First-principles data

1. monoclinic GeSeS (space group #14): DFT-r2SCAN volume 27.5 Å³/atom
2. monoclinic Sc3As2Te (space group #12): DFT-r2SCAN volume 22.1 Å³/atom
3. monoclinic gallium aluminum sulfide (GaAlS3) (space group #9): DFT-HSE06 volume 22.2 Å³/atom
4. orthorhombic calcium cobalt technetium oxide (CaCo2Tc2O8) (space group #44): r2SCAN+U volume 12.5 Å³/atom
5. orthorhombic scandium hafnium nitride (Sc2HfN3) (space group #71): DFT-r2SCAN volume 11.4 Å³/atom
6. cubic zinc selenide: DFT-r2SCAN volume 22.7 Å³/atom; vs lab value: volume = 22.55 Å³/atom (diffraction)
7. Hf4AlC3 (space group P63/mmc): DFT-r2SCAN volume 14.6 Å³/atom
8. tetragonal Ga4GeAs2Te (space group #121): r2SCAN+rVV10 volume 24.3 Å³/atom